According to GGA-PBEsol, ordered AlP0.5As0.5 in R3m, rhombohedral (-3.6% biaxial strain in the (11-20) plane, other dimensions held) has an E_strained − E_unstrained of 36.10 meV per atom and an average of the two in-plane principal stresses (tension taken as positive) of -7.857 GPa.
According to GGA-PBE, antifluorite Li2Se in Fm-3m (remark: without LO-TO splitting) has a highest-frequency Γ mode without LO–TO splitting of 339 cm⁻¹.
At the rev-vdW-DF2 level, KFe2As2 in I4/mmm, tetragonal (-4.5% uniaxial strain along [110]) shows a magnetic moment per atom of 0.33 μ_B/atom.
In the lab, unstrained KLaTiO4 (P4/nmm) shows a volume of 14.20 Å³/atom (298 K, diffraction). According to SevenNet-0 (machine-learned potential), layered perovskite KLaTiO4 (-0.8% biaxial strain in the (001) plane) has a volume per atom of 14.5 Å³/atom.
At the SevenNet-l3i5 (machine-learned potential) level, ZrTiN2 in P4/mmm shows a volume per atom of 11.1 Å³/atom.
At the SevenNet-0 (machine-learned potential) level, scandium aluminate (ScAlO3) in R3m, rhombohedral shows a heat of formation of -3.29 eV atom⁻¹.
Measurements on CoPd (alloy, Fm-3m) find an ordered moment of 2 μB (for Co, neutron diffuse scattering). According to GGA-PBE, CoPd in P-6m2 has an average Fermi velocity of 3.189 10⁵ m/s, a spin polarization ratio near the Fermi energy of -75.46 % and a largest single-site spin moment (m_max) of 1.994 Bohr magnetons.
According to PBE+D3(BJ), AlOCl in Pmmn (remark: without LO-TO splitting) has a highest-frequency Γ mode without LO–TO splitting of 795 cm⁻¹.